tetragonal ordered ZnTe0.25Se0.75 in I-42m by QSGW with the vertex → band gap by QSGW with the vertex 2.80 eV, least direct gap by QSGW with the vertex 2.80 eV
MoN2 in P-6m2 by QSGW with the vertex → band gap by QSGW with the vertex 1.23 eV, least direct gap by QSGW with the vertex 1.58 eV
monoclinic SbB3O6 in C2 by QSGW with the vertex → band gap by QSGW with the vertex 7.27 eV, least direct gap by QSGW with the vertex 7.84 eV
orthorhombic ordered MgTe0.75S0.25 in Pmm2 by QSGW with the vertex → band gap by QSGW with the vertex 3.49 eV, least direct gap by QSGW with the vertex 3.57 eV
monoclinic NaGaP in C2/m by QSGW with the vertex → band gap by QSGW with the vertex 1.39 eV, least direct gap by QSGW with the vertex 1.67 eV
trigonal ordered Mg0.125Cd0.875O in P3m1 by QSGW with the vertex → band gap by QSGW with the vertex 2.62 eV
monoclinic Ca3Zn2P4 in C2/m by QSGW with the vertex → band gap by QSGW with the vertex 0.43 eV, least direct gap by QSGW with the vertex 0.46 eV
4H-Ge in P63/mmc by QSGW with the vertex → band gap by QSGW with the vertex 0.65 eV, least direct gap by QSGW with the vertex 0.65 eV
rhombohedral Sb2Se2S in R-3m by QSGW with the vertex → band gap by QSGW with the vertex 0.48 eV, least direct gap by QSGW with the vertex 0.48 eV; vs experiment: Sb2Se2S (alloy, Pnma): band gap 1.25 eV (nanostructure, optical absorption)
orthorhombic BaGe2O5 in Cmce by QSGW with the vertex → band gap by QSGW with the vertex 5.87 eV, least direct gap by QSGW with the vertex 5.87 eV
orthorhombic Rb2Zn3S4 in Ibam by QSGW with the vertex → band gap by QSGW with the vertex 4.84 eV, least direct gap by QSGW with the vertex 4.84 eV
tetragonal SiS2 in I-42d by QSGW with the vertex → band gap by QSGW with the vertex 4.97 eV, least direct gap by QSGW with the vertex 5.08 eV
rhombohedral Ba4HfO6 in R-3c by QSGW with the vertex → band gap by QSGW with the vertex 6.17 eV, least direct gap by QSGW with the vertex 6.17 eV
trigonal SrBeSbH in P3m1 by QSGW with the vertex → band gap by QSGW with the vertex 2.33 eV, least direct gap by QSGW with the vertex 3.16 eV
orthorhombic GaO in Imm2 by QSGW with the vertex → band gap by QSGW with the vertex 4.08 eV, least direct gap by QSGW with the vertex 4.13 eV
tetragonal Be2PbSiP4 in I-4 by QSGW with the vertex → band gap by QSGW with the vertex 0.98 eV, least direct gap by QSGW with the vertex 1.66 eV
β-As2Te3 in R-3m by QSGW with the vertex → band gap by QSGW with the vertex 0.38 eV, least direct gap by QSGW with the vertex 0.43 eV; vs experiment: As2Te3 (C2/m): band gap 1.0 eV (298 K); As2Te3 (amorphous): optical gap 0.83 eV (298 K, Tauc gap)
Sr2HfO4 in P42/ncm by QSGW with the vertex → band gap by QSGW with the vertex 7.42 eV, least direct gap by QSGW with the vertex 7.47 eV
GaSb by QSGW with the vertex → band gap by QSGW with the vertex 1.06 eV, least direct gap by QSGW with the vertex 1.06 eV; vs experiment: band gap 0.72 eV (sphalerite, at Γ), band gap 0.7 eV (sphalerite)
wurtzite-derived Mg2PN3 by QSGW with the vertex → band gap by QSGW with the vertex 6.22 eV, least direct gap by QSGW with the vertex 7.09 eV; vs experiment: band gap 5.3 eV (powder, N K-edge X-ray emission and absorption spectroscopy)
orthorhombic SrCaSn in Pnma by QSGW with the vertex → band gap by QSGW with the vertex 0.81 eV, least direct gap by QSGW with the vertex 0.81 eV
ilmenite-type MgSnO3 by QSGW with the vertex → band gap by QSGW with the vertex 6.02 eV, least direct gap by QSGW with the vertex 6.24 eV; vs experiment: MgSnO3 (phase not stated): optical gap 3.38 eV (film, direct allowed, spray-deposited from 1:1 Mg:Sn solution, annealed at 500 C, Tauc plot)